Simulation summary

CGaMo₂ MAX phase, +1% (0001) biaxial strain
functional: TASK
computed band gap: 0.00 eV
measured: unstrained CGaMo2 (P63/mmc): band gap = 0 eV (a metal, no gap)

Au₄HfMn [#12]
functional: OFR2
density of states within about 0.2 eV of the Fermi level: 0.348 states/eV per atom
spin polarisation near the Fermi level: 23.45 %
largest spin moment on one atom: 4.111 μB

Pt₅Sn₂ [#123]
functional: hybrid DFT (HSE06)
density of states within about 0.2 eV of the Fermi level: 0.155 states/eV per atom

NbNiTi [#107]
functional: hybrid DFT (HSE06)
computed band gap: 0.00 eV

chalcopyrite BeN₂Si, external pressure of 2.5 GPa
functional: DSH
computed smallest direct gap: 5.718 eV

Ag₄CaP₂ [#166]
functional: hybrid DFT (HSE06)
formation energy: -0.30 eV/atom

BrS₄Sb₂Sc [#12]
functional: hybrid DFT (HSE06)
mean distance from the Sb site to its 3 nearest neighbours: 2.554 Å

AlBaGeZn₂ [#44]
functional: mBEEF
volume: 22.1 Å³/atom

PRuY [#189]
functional: DFT (r2SCAN)
remark: doubtful
resistivity at 300 K: 30.3 μΩ cm

Al₆Ba₂InMg [#21]
functional: DFT (r2SCAN)
formation energy: -0.29 eV/atom

NbO₄P [#88]
functional: DFT-LDA
density of states within about 0.4 eV of the Fermi level: 0.515 states/eV per atom

In₂N₄ScY [#119], +4.5% (001) biaxial strain
functional: DFT (r2SCAN)
energy relative to the unstrained cell: 37.42 meV/atom
mean in-plane stress, positive in tension: 9.529 GPa

GaI₅Na₄ [#12]
functional: rev-vdW-DF2
formation energy: -1.35 eV/atom

BaFeLaO₄ [#107]
functional: optB88-vdW
remark: doubtful: the result may owe much to the strain of another method's geometry
density of states within about 0.2 eV of the Fermi level: 0.469 states/eV per atom
spin polarisation near the Fermi level: -64.86 %
largest spin moment on one atom: 3.070 μB

HfS₆TiZr [#149]
functional: HSE06+D3(BJ)
computed smallest direct gap: 1.775 eV
hole mass (harmonic mean over directions): 0.540 m_e
shear modulus (Hill average): 34.28 GPa
Young's modulus (Hill average): 82.95 GPa
elastic constant C11: 159.8 GPa
elastic constant C12: 31.01 GPa

CdLiPTe₄ [#82], -0.8% [110] uniaxial strain
functional: DFT (PBEsol)
energy relative to the unstrained cell: 0.083 meV/atom
uniaxial stress, positive in tension: -0.107 GPa

3R graphite (C), -1% [112̄0] uniaxial strain
functional: LDA (VWN)
computed band gap: 0.00 eV
measured: unstrained C (diamond II, Fd-3m): band gap = 5.47 eV

CN₂Nb₂Zr [#107]
functional: DFT (r2SCAN)
lattice constant a: 3.164 Å
lattice constant c: 13.71 Å
density: 7.670 g/cm³
mean distance to the nearest neighbour: 2.198 Å

FNSr₂ [#166]
functional: DFT (PBEsol)
volume: 18.4 Å³/atom

Ge₃S₂Se₄ [#164]
functional: r2SCAN+rVV10
density: 5.034 g/cm³
mean distance to the nearest neighbour: 2.507 Å
lattice constant a: 3.534 Å
mean distance from the Ge site to its 6 nearest neighbours: 2.507 Å

InNaO₄Pb [#82]
functional: DFT (PBEsol)
elastic Debye temperature: 164.0 K

HfMoS₆Ta [#156]
functional: rVV10
elastic constant C33: 51.77 GPa
elastic constant C44: 9.52 GPa
Poisson's ratio (Hill average): 0.281

NOTa [#12]
functional: SevenNet-0+D3(BJ) (machine-learned potential)
lowest optical phonon at the zone centre (negative if imaginary): 62.97 cm⁻¹

Al₂BaPo₄ [#97]
functional: hybrid DFT (HSE06)
electron effective mass: 0.27 m_e

Mo₃NbW [#63]
functional: optB86b-vdW
remark: doubtful: it includes the strain energy of another functional's geometry
energy of mixing from W2Mo3 and Nb2Mo3 in the I4/mmm structure: -17.15 meV/atom

Ca₃O₄Ta [#13]
functional: hybrid DFT (HSE06)
volume: 12.5 Å³/atom

Sc₃Sn [#194]
functional: PET-OMat-S (machine-learned potential)
volume: 23.0 Å³/atom

HfP₂Pd₂ [#164]
functional: PET-OMat-S (machine-learned potential)
bulk modulus: 150 GPa

ordered SnSe₀.₇₅S₀.₂₅ [#8]
functional: LAK
remark: doubtful: it includes the strain energy of another functional's geometry
formation energy: -0.36 eV/atom

Pt8Sn [I4/mmm]
functional: hybrid DFT (HSE06)
density of states within about 0.2 eV of the Fermi level: 0.757 states/eV per atom

Au4In2Sn3BiSb2 [I-42m]
functional: hybrid DFT (HSE06)
computed band gap: 0.00 eV

LiSrSb [P4/nmm]
functional: hybrid DFT (HSE06)
computed band gap: 1.26 eV